Computed values

Formula	Space group	System	Method	Remark	Result	measured
Hf-Co compound HfCo5	F-43m	-	r2SCAN	-	elastic stiffness coefficient c44 99.54 GPa; maximum local spin moment 1.878 μB; polycrystalline Poisson's ratio ν (Hill average) 0.336; polycrystalline longitudinal sound velocity 5.109 km/s; transverse sound velocity v_t of the polycrystalline aggregate 2.542 km/s; Θ_D (elastic) 366.1 K	-
W8Re	I4/mmm	-	GFN1-xTB (tight binding)	-	elastic stiffness coefficient c44 144.1 GPa; polycrystalline Poisson's ratio ν (Hill average) 0.303; polycrystalline longitudinal sound velocity 4.812 km/s; transverse sound velocity v_t of the polycrystalline aggregate 2.556 km/s; Θ_D (elastic) 330.8 K	-
Al5As4P	I-4	-	PET-OMAD-S (machine-learned potential)	-	elastic stiffness coefficient c44 49.18 GPa; polycrystalline Poisson's ratio ν (Hill average) 0.274; calculated Vickers hardness (empirical relation) 5.640 GPa; polycrystalline longitudinal sound velocity 5.893 km/s; transverse sound velocity v_t of the polycrystalline aggregate 3.288 km/s; Θ_D (elastic) 386.8 K	-
yttrium manganese cobalt silicide (Y2Mn3CoSi4)	P-4m2	-	r2SCAN	doubtful	elastic stiffness coefficient c44 104.2 GPa; polycrystalline Poisson's ratio ν (Hill average) 0.206; polycrystalline longitudinal sound velocity 6.555 km/s; transverse sound velocity v_t of the polycrystalline aggregate 3.988 km/s; Θ_D (elastic) 525.0 K	-
yttrium indium sulfide (YInS2)	R-3m	-	PET-MAD-S 1.6 (machine-learned potential)	-	elastic stiffness coefficient c44 23.27 GPa; polycrystalline Poisson's ratio ν (Hill average) 0.269; polycrystalline longitudinal sound velocity 4.480 km/s; transverse sound velocity v_t of the polycrystalline aggregate 2.520 km/s; Θ_D (elastic) 282.5 K	-
Ba-Li-Pt compound BaLiPt	P4/nmm	-	PET-MAD-S 1.6 (machine-learned potential)	-	elastic stiffness coefficient c44 20.87 GPa; polycrystalline Poisson's ratio ν (Hill average) 0.310; polycrystalline longitudinal sound velocity 2.779 km/s; transverse sound velocity v_t of the polycrystalline aggregate 1.457 km/s; Θ_D (elastic) 166.8 K	-
Ba4Ge3O10	I4/mmm	-	SevenNet-0 (machine-learned potential)	-	elastic stiffness coefficient c44 56.72 GPa; polycrystalline Poisson's ratio ν (Hill average) 0.266; polycrystalline longitudinal sound velocity 5.399 km/s; transverse sound velocity v_t of the polycrystalline aggregate 3.048 km/s; Θ_D (elastic) 420.4 K	-
ordered Zr0.2Ti0.8S2	P-3m1	-	rVV10	-	elastic stiffness coefficient c44 12.34 GPa; polycrystalline Poisson's ratio ν (Hill average) 0.232	-
Zr-Hf-Al compound ZrHf2Al4	I4/mmm	-	SevenNet-0 (machine-learned potential)	-	elastic stiffness coefficient c44 11.02 GPa; polycrystalline Poisson's ratio ν (Hill average) 0.389; polycrystalline longitudinal sound velocity 4.423 km/s; transverse sound velocity v_t of the polycrystalline aggregate 1.886 km/s; Θ_D (elastic) 237.0 K	-
cadmium mercury zinc sulfide (Cd2Hg3ZnS6)	P3m1	-	PET-OMat-S (machine-learned potential)	-	elastic stiffness coefficient c44 16.29 GPa; polycrystalline Poisson's ratio ν (Hill average) 0.350; polycrystalline longitudinal sound velocity 3.617 km/s; transverse sound velocity v_t of the polycrystalline aggregate 1.738 km/s; Θ_D (elastic) 197.5 K	-
AgCu2PTe4	I-42m	-	PBEsol	-	elastic stiffness coefficient c44 27.85 GPa; polycrystalline Poisson's ratio ν (Hill average) 0.345; polycrystalline longitudinal sound velocity 3.739 km/s; transverse sound velocity v_t of the polycrystalline aggregate 1.821 km/s; Θ_D (elastic) 204.8 K	-
Sc-Al compound Sc3Al	Pm-3m	fixed Sc3Sn cell	HSEsol	-	elastic stiffness coefficient c44 51.14 GPa; polycrystalline Poisson's ratio ν (Hill average) 0.212; polycrystalline longitudinal sound velocity 6.177 km/s; transverse sound velocity v_t of the polycrystalline aggregate 3.733 km/s; Θ_D (elastic) 435.7 K	-
Ag-In-Sn compound AgIn6Sn	P4/mmm	-	PET-MAD-S 1.6 (machine-learned potential)	doubtful: it relaxed to a cell whose proportions differ from the given one's by over 8%	elastic stiffness coefficient c44 2.14 GPa; polycrystalline Poisson's ratio ν (Hill average) 0.456; polycrystalline longitudinal sound velocity 2.608 km/s; transverse sound velocity v_t of the polycrystalline aggregate 0.739 km/s; Θ_D (elastic) 86.22 K	-
ScBiTe	P4/nmm	-	LDA	-	elastic stiffness coefficient c44 21.84 GPa; polycrystalline Poisson's ratio ν (Hill average) 0.306; polycrystalline longitudinal sound velocity 3.722 km/s; transverse sound velocity v_t of the polycrystalline aggregate 1.967 km/s; Θ_D (elastic) 220.7 K	-
Ga2ZnGeO6	P-3m1	-	SevenNet-l3i5+D3(BJ) (machine-learned potential)	-	elastic stiffness coefficient c44 24.46 GPa; polycrystalline Poisson's ratio ν (Hill average) 0.298	-
TiZrCN	P4/mmm	-	PET-OMAD-S (machine-learned potential)	-	elastic stiffness coefficient c44 128.1 GPa; polycrystalline Poisson's ratio ν (Hill average) 0.223; polycrystalline longitudinal sound velocity 8.465 km/s; transverse sound velocity v_t of the polycrystalline aggregate 5.057 km/s; Θ_D (elastic) 749.7 K	TiZrCN (alloy, Fm-3m): Poisson's ratio 0.21 (sound velocity)
Pd2TeSe6	P-31m	-	r2SCAN	-	elastic stiffness coefficient c44 21.86 GPa; polycrystalline Poisson's ratio ν (Hill average) 0.319; polycrystalline longitudinal sound velocity 3.394 km/s; transverse sound velocity v_t of the polycrystalline aggregate 1.751 km/s; Θ_D (elastic) 208.3 K	-
Mg-Ni-Cu compound Mg2NiCu	Fm-3m	-	r2SCAN	-	elastic stiffness coefficient c44 72.38 GPa; polycrystalline Poisson's ratio ν (Hill average) 0.299	-
Gd-Co-Al-Sn compound Gd2CoAl4Sn2	I4/mmm	-	MACE-MPA-0 (machine-learned potential)	-	elastic stiffness coefficient c44 37.67 GPa; polycrystalline Poisson's ratio ν (Hill average) 0.248; polycrystalline longitudinal sound velocity 4.816 km/s; transverse sound velocity v_t of the polycrystalline aggregate 2.787 km/s; Θ_D (elastic) 335.4 K	-
lanthanum lead tin oxide (La2PbSnO6)	R3	-	SevenNet-0 (machine-learned potential)	-	elastic stiffness coefficient c44 34.00 GPa; polycrystalline Poisson's ratio ν (Hill average) 0.337; polycrystalline longitudinal sound velocity 4.271 km/s; transverse sound velocity v_t of the polycrystalline aggregate 2.117 km/s; Θ_D (elastic) 275.5 K	-
Mg2CoAl	P63/mmc	-	SevenNet-l3i5 (machine-learned potential)	-	elastic stiffness coefficient c44 30.99 GPa; polycrystalline Poisson's ratio ν (Hill average) 0.350; polycrystalline longitudinal sound velocity 5.901 km/s; transverse sound velocity v_t of the polycrystalline aggregate 2.834 km/s; Θ_D (elastic) 370.4 K	-
Al3B2P3As2	R3m	-	PET-MAD-S 1.6 (machine-learned potential)	-	elastic stiffness coefficient c44 55.44 GPa; polycrystalline Poisson's ratio ν (Hill average) 0.226; calculated Vickers hardness (empirical relation) 9.589 GPa; polycrystalline longitudinal sound velocity 7.454 km/s; transverse sound velocity v_t of the polycrystalline aggregate 4.435 km/s; Θ_D (elastic) 560.3 K	-
Al3B4N6As	R3m	-	PET-MAD-S 1.6 (machine-learned potential)	-	elastic stiffness coefficient c44 73.10 GPa; polycrystalline Poisson's ratio ν (Hill average) 0.317; polycrystalline longitudinal sound velocity 9.656 km/s; transverse sound velocity v_t of the polycrystalline aggregate 4.995 km/s; Θ_D (elastic) 802.4 K	-
ordered GeS0.25Te0.75	R3m	-	SevenNet-0 (machine-learned potential)	-	elastic stiffness coefficient c44 13.26 GPa; polycrystalline Poisson's ratio ν (Hill average) 0.279; polycrystalline longitudinal sound velocity 2.644 km/s; transverse sound velocity v_t of the polycrystalline aggregate 1.463 km/s; Θ_D (elastic) 160.2 K	-
Hf3VRh4	I4/mmm	-	r2SCAN	doubtful	elastic stiffness coefficient c44 67.27 GPa; polycrystalline Poisson's ratio ν (Hill average) 0.426; polycrystalline longitudinal sound velocity 4.253 km/s; transverse sound velocity v_t of the polycrystalline aggregate 1.527 km/s; Θ_D (elastic) 202.9 K	-
Mg-Au-Ag compound MgAuAg	I4mm	-	MACE-MPA-0 (machine-learned potential)	-	elastic stiffness coefficient c44 42.56 GPa; polycrystalline Poisson's ratio ν (Hill average) 0.374	-
LuScO3	R3c	-	r2SCAN	-	elastic stiffness coefficient c44 84.98 GPa; polycrystalline Poisson's ratio ν (Hill average) 0.293; polycrystalline longitudinal sound velocity 6.286 km/s; transverse sound velocity v_t of the polycrystalline aggregate 3.400 km/s; Θ_D (elastic) 486.4 K; highest Gamma-point phonon wavenumber of the calculated cell 642.0 cm⁻¹	-
iron aluminum silicide (Fe2AlSi)	P4/mmm	-	MACE-MPA-0 (machine-learned potential)	-	elastic stiffness coefficient c44 149.2 GPa; polycrystalline Poisson's ratio ν (Hill average) 0.260; polycrystalline longitudinal sound velocity 7.901 km/s; transverse sound velocity v_t of the polycrystalline aggregate 4.502 km/s; Θ_D (elastic) 672.9 K	-
sodium zinc manganese chloride (Na2ZnMnCl6)	R3	-	PET-OMat-S (machine-learned potential)	-	elastic stiffness coefficient c44 9.04 GPa; polycrystalline Poisson's ratio ν (Hill average) 0.367; polycrystalline longitudinal sound velocity 4.058 km/s; transverse sound velocity v_t of the polycrystalline aggregate 1.859 km/s; Θ_D (elastic) 219.8 K	-
HfFe2In	P4/mmm	-	r2SCAN	doubtful	elastic stiffness coefficient c44 76.37 GPa; local orbital moment on the most magnetic species 0.086 μB; polycrystalline Poisson's ratio ν (Hill average) 0.355; polycrystalline longitudinal sound velocity 3.860 km/s; transverse sound velocity v_t of the polycrystalline aggregate 1.829 km/s; Θ_D (elastic) 240.8 K	-
RbTlZn2As2	P-3m1	on the lattice of RbTlZn2Sb2	PET-OMat-S (machine-learned potential)	-	elastic stiffness coefficient c44 10.14 GPa; polycrystalline Poisson's ratio ν (Hill average) 0.105; polycrystalline longitudinal sound velocity 2.498 km/s; transverse sound velocity v_t of the polycrystalline aggregate 1.659 km/s; Θ_D (elastic) 168.8 K	-
potassium silver ruthenium chloride (KAgRuCl6)	P312	-	MACE-MPA-0 (machine-learned potential)	-	elastic stiffness coefficient c44 4.27 GPa; polycrystalline Poisson's ratio ν (Hill average) 0.354; polycrystalline longitudinal sound velocity 2.430 km/s; transverse sound velocity v_t of the polycrystalline aggregate 1.156 km/s; Θ_D (elastic) 124.5 K	-